[LDA] MgAg₂ (110) surface (No. 12), 11.9 Å film (remark: doubtful: it includes the strain energy of another functional's geometry): surface energy γ = 1.16 J/m^2
[r2SCAN] ThTi₂O₆ (010) surface (No. 12), 3.8 Å film: VBM depth below vacuum = 7.25 eV
[PBEsol] HfTiSn2O8 (Imm2): cell volume per atom = 11.8 Å³/atom
[PBEsol] In₃GaAl₂N₆ (No. 156), Vac_{In}⁰ (site 3 of 3), 36-atom cell (remark: doubtful: the moment doesn't fit the electron count, so bands are partly filled on this k-mesh): theoretical energy gap between occupied and unoccupied states = 0.000 eV
[PBEsol] MgNiH2 (P4/mmm), Zn substituting for Ni, under +1% of biaxial strain in the (001) plane (on the ordered crystal's own axes), 12.5% Zn: density of states within about 0.4 eV of the Fermi energy = 0.184 states/eV per atom
[HSE06@PBE] BaSi6N8 (Imm2): theoretical widest band gap in the vicinity of the Fermi level = 4.586 eV, theoretical energy gap between occupied and unoccupied states = 4.586 eV
[PBEsol] CrSi2-type HfSn₂ (0001) surface, 7.6 Å film: surface energy γ = 1.37 J/m^2
[MS2] ordered Si₀.₅Ge₀.₅ (No. 25), Sb_{Ge} (site 3 of 4), 1 in 12 (remark: doubtful: it includes the strain energy of another functional's geometry): substitution energy E_sub = 1.06 eV
[PBEsol] PdAs₂, (001) surface slab, about 9 Å thick, with Bi for the outermost As: work function φ = 4.37 eV
[HSE06@PBE] diamond cubic Si: theoretical electronic band gap = 1.14 eV; vs lab value: band gap = 1.12 eV (diamond structure)
[rev-vdW-DF2] SnWS₂TeSe (No. 156): density of states within about 0.4 eV of the Fermi energy = 0.248 states/eV per atom
[PBE] GaAl3N4 (P3m1), (11-20) surface, 4.7 Å film: mean nearest-neighbour distance = 1.843 angstrom, distance between the top and bottom atomic planes of the slab = 3.296 angstrom, shortest interatomic contact = 1.796 angstrom
[revPBE] wurtzite GaN (P63mc), (10-10) surface, 13.9 Å film: electron affinity χ = 3.82 eV; vs lab value: electron affinity = 4.06 eV ((10-10) face, scanning tunnelling spectroscopy in vacuum)
[PBE] Si₂CGe (No. 8), Vac_{Si}⁰ (site 1 of 6), 36-atom cell: density of states within about 0.4 eV of the Fermi energy = 0.142 states/eV per atom
[PBEsol] Hf8C5 (R-3m): lattice parameter a = 6.507 angstrom, unit-cell parameter c = 15.86 angstrom, ρ_calc = 12.74 g/cc, mean nearest-neighbour distance = 2.257 angstrom, mean nearest-neighbour (NN) distance of hafnium for a coordination number of 3 = 2.261 angstrom
[HSE06@PBE] CsYO₂ (No. 194), Oᵢ⁰, 32-atom cell: theoretical widest band gap in the vicinity of the Fermi level = 4.494 eV, theoretical energy gap between occupied and unoccupied states = 4.494 eV
[rVV10] GeBi₂Te₄ (No. 166), atomically thin sheet, 2 layers: VBM depth below vacuum = 5.06 eV
[PET-OMat-S (machine-learned potential)] Ba₂SrPt₃Sb₃ (No. 155), Cd_{Sb}, 1 in 12: substitution energy E_sub = 1.10 eV
[PBE] B2 CoFe (No. 221), Vac_{Co}⁰, 32-atom cell: average displacement of first-nearest-neighbor atoms away from the defect site = -0.078 angstrom, maximum host-atom displacement Δr_max = 0.078 angstrom
[PBE] MgO (001) surface (No. 225), 10.5 Å film: theoretical minimum direct band gap = 3.533 eV; vs lab value: bulk MgO (Fm-3m): band gap = 7.8 eV (direct)
[PBEsol] PtAlGa (No. 216): highest Γ-point phonon frequency of the simulation cell = 277.8 1/cm, PtGa₂–PtAl₂ mixing energy (Fm-3m endmembers as reference) = -8.975 meV atom⁻¹
[AM05] rutile VO₂ (No. 136): magnetic moment = 0.33 μB/atom
[PBEsol] HgZnSe2 (P3m1), (11-20) surface, 8.3 Å film: electron affinity χ = 4.41 eV
[rSCAN] antifluorite Li2S (Fm-3m), (110) surface, 10.1 Å film: surface energy γ = 0.58 J/m^2
[PBE] SnSi₂ (101) surface (No. 141), 12.0 Å film, hydrogen-capped: VBM depth below vacuum = 4.35 eV
[PBEsol+D3] 4H-SiC (P63mc), (10-10) surface, 8.0 Å film, hydrogen-capped: electron affinity χ = 2.40 eV
[SevenNet-0 (machine-learned potential)] In₂SnSiO₇ (010) surface (No. 8), 8.9 Å film: surface energy γ = 0.90 J/m^2
[PBE] L12 TaIr₃ (111) surface (No. 221), 9.1 Å film: work function φ = 5.24 eV
[EAM (force field)] Co₂Cu₃ (No. 71): bulk modulus B0 = 131 GPa
[PBE] TiBiAlRuO₆ (No. 146): TiBiRu₂O₆–TiBiAl₂O₆ mixing energy (R3 endmembers as reference) = -49.22 meV atom⁻¹
[LDA (VWN)] ordered Na₀.₅Li₀.₅BiO₃ (No. 155) (remark: doubtful: it includes the strain energy of another functional's geometry): LiBiO₃–NaBiO₃ mixing energy (R-3c endmembers as reference) = 23.16 meV atom⁻¹
[PBE] ordered Cd₀.₅Zn₀.₅O (11-20) surface (No. 160), 6.9 Å film: VBM depth below vacuum = 5.73 eV